Calculated properties

When YFe3Al2 [P6/mmm] is calculated with DFT-r2SCAN, the volume is 15.7 Å³ per atom.
When HfZrSnO6 [P42nm] is calculated with r²SCAN+rVV10, the volume is 12.4 Å³ per atom.
When Ta27Os16C26 [P-3] (non-spin-polarized) is calculated with DFT-r2SCAN, the volume is 12.0 Å³ per atom.
We ran DFT-r2SCAN on CsRbRuO4 [Pnma] and found that its volume is 21.1 Å³ per atom.
Experiment gives SrCr2O4 (Pmmn) a volume of 12.51 Å³/atom (diffraction). When SrCr2O4 [Pmmn] is calculated with DFT-r2SCAN, the volume is 12.5 Å³ per atom.
When GeAs2Se5 [C2] is calculated with r²SCAN+rVV10, the volume is 25.8 Å³ per atom.
When IrSb3O6 [C2/c] (non-spin-polarized) is calculated with r²SCAN+rVV10, the volume is 12.7 Å³ per atom.
When PtInS4 [P21/m] is calculated with r²SCAN+rVV10, the volume is 21.7 Å³ per atom.
When ZrTa2Zn [P4/mmm] is calculated with DFT-r2SCAN, the volume is 18.2 Å³ per atom.
When MgZrAs2Se6 [P-1] is calculated with r²SCAN+rVV10, the volume is 24.4 Å³ per atom.
We ran DFT-r2SCAN on Sm4EuNi3C [C2/m] and found that its volume is 22.7 Å³ per atom.
When RuIr3 [P63/mmc] is calculated with DFT-r2SCAN, the volume is 14.1 Å³ per atom.
When YZrAsS5 [P21] is calculated with r²SCAN+rVV10, the volume is 20.5 Å³ per atom.
We ran DFT-r2SCAN on BeB2O4 [R-3] and found that its volume is 7.1 Å³ per atom.
We ran r²SCAN+rVV10 on NiSb2Te5 [P3] and found that its volume is 29.9 Å³ per atom.
We ran DFT-r2SCAN on CoGaAl2 [P-3m1] and found that its volume is 16.8 Å³ per atom.
We ran r²SCAN+rVV10 on Au2(O2)F6 [C2] and found that its volume is 15.3 Å³ per atom.
When Ca3As2 [Pnma] is calculated with DFT-r2SCAN, the volume is 27.1 Å³ per atom.
We ran DFT-r2SCAN on Mn2PtAl [Pm] and found that its volume is 14.4 Å³ per atom.
We ran r²SCAN+U+rVV10 on CuFeGaRhO5 [P3m1] and found that its volume is 11.0 Å³ per atom.
When SrSc2SiO6 [Cmc21] is calculated with DFT-r2SCAN, the volume is 12.8 Å³ per atom.
We ran r²SCAN+rVV10 on BiAl3Te3 [C2221] and found that its volume is 31.8 Å³ per atom.
When Sn5Nb2O6 [P-1] (non-spin-polarized) is calculated with r²SCAN+rVV10, the volume is 19.1 Å³ per atom.
When Cu5O4F [P1] is calculated with r²SCAN+rVV10, the volume is 10.8 Å³ per atom.
We ran r²SCAN+rVV10 on GeRu2O7 [Pnma] and found that its volume is 11.0 Å³ per atom.
We ran r²SCAN+rVV10 on Ni4Bi2S [P63/mmc] and found that its volume is 15.7 Å³ per atom.
When Sr3WTe5 [P2/m] is calculated with DFT-r2SCAN, the volume is 34.5 Å³ per atom.
When NiPd2Zn [P4/mmm] is calculated with DFT-r2SCAN, the volume is 13.4 Å³ per atom.
We ran DFT-r2SCAN on Sc3ZrN [Cm] and found that its volume is 19.1 Å³ per atom.
When Li3FeN2 [P-4m2] is calculated with DFT-r2SCAN, the volume is 9.0 Å³ per atom.
We ran DFT-r2SCAN on Sc2Ti3Co3Pd12 [R-3m] and found that its volume is 14.6 Å³ per atom.
We ran r²SCAN+rVV10 on IrSbTe4 [P1] and found that its volume is 30.0 Å³ per atom.